Calculated properties

At the PBEsol level, grattarolaite (Fe₃PO₇) in R3m (remark: not the ground state) shows a largest spin moment on one atom of 4.098 μB. When Fe3PO7 (R3m) is measured, the ordered moment is 4.3 μB (rhombohedral, non-centrosymmetric, powder, for Fe).
At the PBE+D3(BJ) level, TaSSe in P63mc (on the lattice of ReSSe) shows a mean distance to the nearest neighbour of 2.470 Å and a mean distance from the Ta site to its 6 nearest neighbours of 2.494 Å.
At the revPBE level, Sn₆CSi₃ in Cm shows a computed band gap of 0.00 eV.
According to PBEsol, MgSnO₂ in P2₁/m (-1.5% (001) biaxial strain) has an energy relative to the unstrained cell of 1.604 meV/atom and a mean in-plane stress, positive in tension of -0.913 GPa.